Computed values

In3P2Sb (I4/mmm) by HISS => volume per atom 22.9 Å³ per atom
Pd₂PtC₂ (palladium platinum carbide) (C2, monoclinic), biaxially strained by -4.5% in the (010) plane by r2SCAN => average DOS within approximately ±0.2 eV of the Fermi level 0.379 states/eV per atom, strain energy 31.85 meV/atom, mean biaxial stress (tension positive) -9.793 GPa
Zr₂Co₃NiSi₄ (zirconium cobalt nickel silicide) (C222, orthorhombic) by PBEsol => ΔH_f -0.88 eV per atom
ZrMnGe (zirconium manganese germanide) (I4/mmm, tetragonal) by BEEF-vdW (remark: doubtful: it includes the strain energy of another functional's geometry) => ΔH_f -0.52 eV per atom
Hg6ZnCd5Se4Te8 (Fmm2) by PBEsol+D3(BJ) => calculated energy band gap 0.00 eV
PbPtO₄ (lead platinum oxide) (P2/m, monoclinic), fixed SnPtO₄ cell by PBEsol => Debye temperature (elastic) 328.5 K
Ti-Pt-Au compound Ti₃PtAu₂ (P4/mmm, tetragonal) by r2SCAN+SOC => average DOS within approximately ±0.2 eV of the Fermi level 1.075 states/eV per atom, maximum local spin moment 0.912 μB, largest absolute orbital contribution to an atom's magnetic moment 0.031 μB
GaSe (gallium selenide) (Fm3̄m, cubic) by M06-SX (remark: doubtful: it includes the strain energy of another functional's geometry) => total-energy difference E − E_I4/mmm 77.40 meV/atom
A15 V₃Sn, -1.2% [111] uniaxial strain by r2SCAN+SOC => volume per atom 15.0 Å³ per atom [lab value: unstrained V3Sn (Pm-3n): volume = 15.44 Å³/atom (diffraction)]
Cu2ZnSiSe4 (Pmn21) by rSCAN (remark: doubtful: it includes the strain energy of another functional's geometry) => ΔH_f -0.49 eV per atom
Nb-Mn-Pt compound Nb₂Mn₃Pt (P6₃/mmc, hexagonal) by HSE06 => calculated energy band gap 0.00 eV
Rb-K-Cd-Bi compound Rb₂K₂CdBi₂ (R3̄m, rhombohedral), biaxially strained by +2% in the (101̄0) plane by r2SCAN (remark: doubtful) => harmonic mean of the directional hole effective masses 1.326 m_e
Rh-Co compound Rh₅Co (P4/mmm, tetragonal) by SevenNet-0 (machine-learned potential) => volume per atom 13.7 Å³ per atom
Sr4Ca2SnGeTe8 (C2/m) by r2SCAN => ΔH_f -1.49 eV per atom
LaPtAlO₆ (lanthanum platinum aluminum oxide) (P312, trigonal), -3% biaxial strain parallel to (101̄0), zero out-of-plane strain by r2SCAN => calculated energy band gap 0.00 eV
cubic antiperovskite Ca3GeO (Pm-3m), +1% biaxial strain in the (001) plane by r2SCAN => calculated energy band gap 0.16 eV [lab value: unstrained Ca3GeO (Imma): band gap = 0.8 eV (powder, diffuse reflectance)]
Ga₅N₂PSb₂ (R3m, rhombohedral), at 2.5 GPa by PBEsol => average DOS within approximately ±0.2 eV of the Fermi level 0.210 states/eV per atom
Pd₅CuP (palladium copper phosphide) (P4/mmm, tetragonal) by SevenNet-l3i5 (machine-learned potential) => incompressibility 144 GPa
Rh-Pt compound Rh₅Pt (Cmmm, orthorhombic) by SevenNet-0 (machine-learned potential) => min. optical phonon freq. at Γ (imag. as negative) 83.49 cm⁻¹
Co₂Al₂Si (cobalt aluminum silicide) (P3̄m1, trigonal) by r2SCAN => ΔH_f -0.47 eV per atom
PtCu2 (P-3m1) by HSE06 => average DOS within approximately ±0.2 eV of the Fermi level 0.246 states/eV per atom, average band velocity magnitude at E_F 11.59 10⁵ m/s
CsSiN (P4/nmm) by HSE06 => crystallographic density D_x 2.765 g/cm^3, avg. NN distance r_NN 2.115 angstrom, lattice parameter a 5.806 angstrom, cell length c 6.234 angstrom, average first-shell bond length around the Si site 1.578 angstrom
PtTi₂Se₂Te₄ (P6̄m2, hexagonal) by rev-vdW-DF2 => average DOS within approximately ±0.2 eV of the Fermi level 0.739 states/eV per atom
2H-YCuO₂ (P6₃/mmc, hexagonal) by LDA => calculated minimum vertical band gap 2.675 eV